formula, symmetry, system, functional, remark, result, expt.
NiSi2, Fm-3m, -, DFT (r2SCAN), -, electronic density of states near the Fermi level (within about 0.2 eV) 0.271 states/eV per atom; mean magnitude of the group velocity on the Fermi surface 6.749 10⁵ m/s, -
α-NiS, -, +1.2% shear deformation between [11-20] and [1-100], DFT-PBE, without LO-TO splitting, highest optical phonon frequency at Γ 273 1/cm, unstrained NiS (R3m): highest zone-centre phonon 370 cm⁻¹ (Raman)
In2GaAlO6, R3, -1% uniaxial strain along [0001], mBJ, doubtful: the differences between the cells may be largely numerical noise or rounding, effective mass of electrons 0.33 m_e, -
BiCd2Br, "P3m1, No. 156", -, DFT-PBEsol, -, crystallographic density Dx 6.074 g cm⁻³; mean nearest-neighbour (NN) spacing 2.847 Å; a 4.865 Å; cell parameter along the c axis 6.850 Å; ⟨d⟩ from the Bi site to its 4 NNs 2.810 Å, -
CdZn2SSe2, P3m1, -, DFT (r2SCAN), -, static dielectric constant ε0 9, -
RuPdSi, "P-62m, No. 189", -, DFT-PBE, -, V/N 14 A^3/atom, -
MoTiSr2O6, "I4/m, No. 87", -, MACE-MPA-0 (machine-learned potential), -, V/N 13 A^3/atom, -
GaIn2P2Sb, "Imm2, No. 44", -, DFT (LDA), -, E_form -0.2 eV/atom, -
trigonal Cr2NaK3O8, -, "ε_[0001] = +1%, uniaxial", DFT (LDA), doubtful, directionally averaged hole effective mass (harmonic mean) 4.065 m_e, -
Zn2PBr, "P3m1, No. 156", -, PBE+D3(BJ), -, V/N 23 A^3/atom, -
ordered W0.5Mo0.5N, "P3m1, No. 156", -, PET-MAD-S 1.6 (machine-learned potential), without LO-TO splitting, highest optical phonon frequency at Γ 726 1/cm, -
FeZrSr2O6, "Fm-3m, No. 225", "ε_[110] = +1.6%, uniaxial", DFT (r2SCAN), -, total magnetic moment per atom 0.2 Bohr magnetons per atom, -